crystal & space group & case & lab value & functional & result \\
\hline
FeTeSe & #31 & - & - & DFT (r2SCAN) & Voigt–Reuss–Hill shear modulus 86.78 GPa; Hill Young's modulus EH 205.4 GPa; Poisson's ratio (Voigt–Reuss–Hill average) 0.183; aggregate compressional wave velocity VP 5.386 km s⁻¹; shear sound speed (polycrystalline) 3.353 km s⁻¹ \\
Y2InN3 & #164 & at 10 GPa & - & DFT-PBEsol & Voigt–Reuss–Hill shear modulus 115.8 GPa; Hill Young's modulus EH 294.4 GPa; C11 388.9 GPa; C12 136.1 GPa; C13 132.9 GPa \\
CdI2-type hafnium(IV) selenide & - & - & - & optB88-vdW & Voigt–Reuss–Hill shear modulus 22.87 GPa; Hill Young's modulus EH 56.34 GPa; C11 120.2 GPa; C12 24.90 GPa; C13 9.87 GPa \\
diamond-cubic Ge & Fd-3m & - & shear modulus = 54.8 GPa, Young's modulus = 131.6 GPa (isotropic aggregate from single-crystal elastic data), C11 = 129 GPa (cubic, single crystal, 298 K), C12 = 47.9 GPa (single crystal, 293 K, ultrasonic), C44 = 66.7 GPa (cubic, single crystal) & DFT (LDA) & Voigt–Reuss–Hill shear modulus 55.33 GPa; Hill Young's modulus EH 132.5 GPa; C11 127.9 GPa; C12 45.31 GPa; C44 67.32 GPa \\
ScIn3O6 & #155 & R32 order with 50% unlike pairs & - & SevenNet-l3i5+D3(BJ) (machine-learned potential) & Voigt–Reuss–Hill shear modulus 61.63 GPa; Hill Young's modulus EH 164.1 GPa; highest Γ-point phonon frequency of the simulation cell 596.4 1/cm; energy relative to the ordered R3 structure 1.155 meV per atom; Poisson's ratio (Voigt–Reuss–Hill average) 0.331; aggregate compressional wave velocity VP 6.207 km s⁻¹ \\
ordered Si0.5Sn0.5 & #187 & - & - & DFT (r2SCAN) & Voigt–Reuss–Hill shear modulus 41.40 GPa; Hill Young's modulus EH 101.9 GPa; C11 126.8 GPa; C12 37.48 GPa; C13 23.05 GPa \\
2H-elemental silver & - & - & Ag (fcc, Fm-3m): shear modulus = 28 GPa, Young's modulus = 80 GPa (293 K) & GFN1-xTB (tight binding) & Voigt–Reuss–Hill shear modulus 24.92 GPa; Hill Young's modulus EH 69.63 GPa; C11 147.0 GPa; C12 103.3 GPa; C13 89.25 GPa; C33 158.8 GPa \\
cubic BZO & #221 & started as P4mm & shear modulus = 103 GPa (cubic perovskite), Young's modulus = 243 GPa & DFT (LDA) & Voigt–Reuss–Hill shear modulus 103.9 GPa; Hill Young's modulus EH 260.2 GPa; C11 349.5 GPa; C12 87.87 GPa; C44 88.97 GPa \\
hcp titanium & - & - & shear modulus = 44.8 GPa (99.0% Ti), Young's modulus = 116 GPa (hcp, 293 K), Poisson's ratio = 0.321 (isotropic), longitudinal speed of sound = 6130 m/s (293 K), transverse speed of sound = 3.125 km/s (polycrystal, 295 K) & PET-OMat-S (machine-learned potential) & Voigt–Reuss–Hill shear modulus 60.30 GPa; Hill Young's modulus EH 152.5 GPa; ΔE relative to P6/mmm 4.65 meV per atom; Poisson's ratio (Voigt–Reuss–Hill average) 0.265; aggregate compressional wave velocity VP 6.407 km s⁻¹; shear sound speed (polycrystalline) 3.626 km s⁻¹ \\
InSc3O6 & #148 & - & - & MACE-MPA-0 (machine-learned potential) & Voigt–Reuss–Hill shear modulus 75.74 GPa; Hill Young's modulus EH 196.9 GPa; C11 282.3 GPa; C12 133.3 GPa; C13 105.1 GPa; C33 237.3 GPa \\
trigonal tellurium & #154 & - & shear modulus = 16 GPa (trigonal), Young's modulus = 41.2 GPa (A8), C11 = 32.7 GPa (trigonal, single crystal), C12 = 8.6 GPa (trigonal, single crystal), C13 = 25.7 GPa (trigonal, single crystal, 298 K) & DFT-PBE & Voigt–Reuss–Hill shear modulus 14.74 GPa; Hill Young's modulus EH 35.74 GPa; C11 28.81 GPa; C12 6.94 GPa; C13 19.64 GPa \\
Ta4WMo3N8 & C2/m & - & - & PET-OMat-S (machine-learned potential) & Voigt–Reuss–Hill shear modulus 208.1 GPa; Hill Young's modulus EH 519.2 GPa; Poisson's ratio (Voigt–Reuss–Hill average) 0.247; aggregate compressional wave velocity VP 6.920 km s⁻¹; shear sound speed (polycrystalline) 4.008 km s⁻¹; Debye temperature derived from elastic moduli 605.3 K \\
B2 PdAl & #221 & - & - & MACE-MPA-0 (machine-learned potential) & Voigt–Reuss–Hill shear modulus 41.14 GPa; Hill Young's modulus EH 113.1 GPa; C11 170.8 GPa; C12 139.5 GPa; C44 76.78 GPa; Poisson's ratio (Voigt–Reuss–Hill average) 0.374 \\
ordered CdSe0.5Te0.5 & #115 & - & - & DFT-PBEsol & Voigt–Reuss–Hill shear modulus 14.50 GPa; Hill Young's modulus EH 39.40 GPa; ΔE relative to P3m1 -6.07 meV per atom; Poisson's ratio (Voigt–Reuss–Hill average) 0.358; aggregate compressional wave velocity VP 3.379 km s⁻¹ \\
ZnSiO3 & Ibam & started as C2/c & - & SevenNet-0 (machine-learned potential) & Voigt–Reuss–Hill shear modulus 28.80 GPa; Hill Young's modulus EH 79.46 GPa; ΔE relative to Ibam 0.000 meV per atom; Poisson's ratio (Voigt–Reuss–Hill average) 0.379; aggregate compressional wave velocity VP 6.749 km s⁻¹; shear sound speed (polycrystalline) 2.976 km s⁻¹ \\
Na2BiSbO6 & #146 & - & - & MACE-MPA-0 (machine-learned potential) & Voigt–Reuss–Hill shear modulus 32.74 GPa; Hill Young's modulus EH 84.76 GPa; C11 169.7 GPa; C12 78.74 GPa; C13 26.04 GPa; C33 81.52 GPa \\
Y5N3P2 & #166 & - & - & PET-OMat-S (machine-learned potential) & Voigt–Reuss–Hill shear modulus 76.59 GPa; Hill Young's modulus EH 188.8 GPa; C11 199.8 GPa; C12 74.08 GPa; C13 70.51 GPa; C33 232.8 GPa \\
TiCo4Al & F-43m & - & - & EAM (force field) & Voigt–Reuss–Hill shear modulus 59.09 GPa; Hill Young's modulus EH 155.0 GPa; C11 198.5 GPa; C12 106.2 GPa; C44 69.70 GPa; Poisson's ratio (Voigt–Reuss–Hill average) 0.311 \\
Ba2SrSn3O9 & #65 & - & - & MACE-MPA-0+D3(BJ) (machine-learned potential) & Voigt–Reuss–Hill shear modulus 86.39 GPa; Hill Young's modulus EH 215.4 GPa; Poisson's ratio (Voigt–Reuss–Hill average) 0.247; aggregate compressional wave velocity VP 6.164 km s⁻¹; shear sound speed (polycrystalline) 3.574 km s⁻¹; Debye temperature derived from elastic moduli 488.6 K \\
fluorite calcium difluoride & - & - & shear modulus = 42.8 GPa (295.5 K, Hill average of single-crystal constants), Young's modulus = 98.6 GPa (polycrystal, hot-pressed), C11 = 164.2 GPa (298 K, adiabatic), C12 = 43.98 GPa (single crystal, 298 K), C44 = 33.9 GPa (293 K), Poisson's ratio = 0.283 (polycrystal, 298 K, Hill average computed from single-crystal elastic constants) & PET-OMAD-S (machine-learned potential) & Voigt–Reuss–Hill shear modulus 43.43 GPa; Hill Young's modulus EH 110.9 GPa; C11 164.7 GPa; C12 41.74 GPa; C44 34.31 GPa; Poisson's ratio (Voigt–Reuss–Hill average) 0.277 \\
rutile WO2 & P42/mnm & - & - & PET-OMAD-S (machine-learned potential) & Voigt–Reuss–Hill shear modulus 134.2 GPa; Hill Young's modulus EH 348.0 GPa; C11 394.3 GPa; C12 305.2 GPa; C13 166.6 GPa; C33 500.3 GPa \\
Ti4HfCN4 & R3m & - & - & PET-OMAD-S (machine-learned potential) & Voigt–Reuss–Hill shear modulus 164.9 GPa; Hill Young's modulus EH 406.0 GPa; C11 454.5 GPa; C12 123.5 GPa; C13 168.6 GPa; C33 435.0 GPa \\
TaNb2P3 & Cm & - & - & PET-MAD-S 1.6 (machine-learned potential) & Voigt–Reuss–Hill shear modulus 113.9 GPa; Hill Young's modulus EH 280.2 GPa; Poisson's ratio (Voigt–Reuss–Hill average) 0.230; aggregate compressional wave velocity VP 6.370 km s⁻¹; shear sound speed (polycrystalline) 3.773 km s⁻¹; Debye temperature derived from elastic moduli 494.8 K \\
NaAg2NbS4 & #121 & - & - & SevenNet-l3i5 (machine-learned potential) & Voigt–Reuss–Hill shear modulus 8.62 GPa; Hill Young's modulus EH 23.93 GPa; C11 45.00 GPa; C12 31.41 GPa; C13 31.30 GPa; C33 41.02 GPa \\
TaNb3C4 & Pmm2 & - & - & PET-MAD-S 1.6 (machine-learned potential) & Voigt–Reuss–Hill shear modulus 183.1 GPa; Hill Young's modulus EH 444.1 GPa \\
ordered TiTa0.5Nb0.5N2 & #25 & - & - & SevenNet-0 (machine-learned potential) & Voigt–Reuss–Hill shear modulus 113.3 GPa; Hill Young's modulus EH 303.1 GPa; Poisson's ratio (Voigt–Reuss–Hill average) 0.338; aggregate compressional wave velocity VP 7.327 km s⁻¹; shear sound speed (polycrystalline) 3.626 km s⁻¹; Debye temperature derived from elastic moduli 557.8 K \\
TaZrC & #156 & - & - & MACE-MPA-0 (machine-learned potential) & Voigt–Reuss–Hill shear modulus 48.86 GPa; Hill Young's modulus EH 132.9 GPa; C11 298.9 GPa; C12 97.81 GPa; C13 89.44 GPa; C33 273.3 GPa \\
ordered Hf0.25Zr0.5Ti0.25N & #44 & - & - & PET-MAD-S 1.6 (machine-learned potential) & Voigt–Reuss–Hill shear modulus 171.3 GPa; Hill Young's modulus EH 413.9 GPa; Poisson's ratio (Voigt–Reuss–Hill average) 0.208; aggregate compressional wave velocity VP 7.377 km s⁻¹; shear sound speed (polycrystalline) 4.480 km s⁻¹; Debye temperature derived from elastic moduli 656.7 K \\
Be5S4Te & I-4m2 & - & - & PET-MAD-S 1.6 (machine-learned potential) & Voigt–Reuss–Hill shear modulus 55.72 GPa; Hill Young's modulus EH 137.9 GPa; C11 167.4 GPa; C12 34.71 GPa; C13 62.33 GPa; C33 134.0 GPa \\
ordered Sn0.25Si0.75 & #166 & - & - & DFT-PBEsol & Voigt–Reuss–Hill shear modulus 44.12 GPa; Hill Young's modulus EH 110.7 GPa; C11 142.0 GPa; C12 48.78 GPa; C13 37.88 GPa; C33 142.7 GPa \\
ZnTe & P6222 & - & ZnTe (F-43m): shear modulus = 23.4 GPa, Young's modulus = 61.1 GPa, Poisson's ratio = 0.3 (isotropic average of measured elastic constants), longitudinal speed of sound = 3.8 km/s (298 K); ZnTe (cubic, F-43m): Debye temperature = 225 K (single crystal) & PET-MAD-S 1.6+D3(BJ) (machine-learned potential) & Voigt–Reuss–Hill shear modulus 31.32 GPa; Hill Young's modulus EH 79.15 GPa; Poisson's ratio (Voigt–Reuss–Hill average) 0.264; aggregate compressional wave velocity VP 3.934 km s⁻¹; shear sound speed (polycrystalline) 2.229 km s⁻¹; Debye temperature derived from elastic moduli 251.0 K \\
ScCd2 & #141 & - & - & PET-OMat-S (machine-learned potential) & Voigt–Reuss–Hill shear modulus 18.63 GPa; Hill Young's modulus EH 50.48 GPa; C11 78.38 GPa; C12 51.48 GPa; C13 51.17 GPa; C33 62.44 GPa \\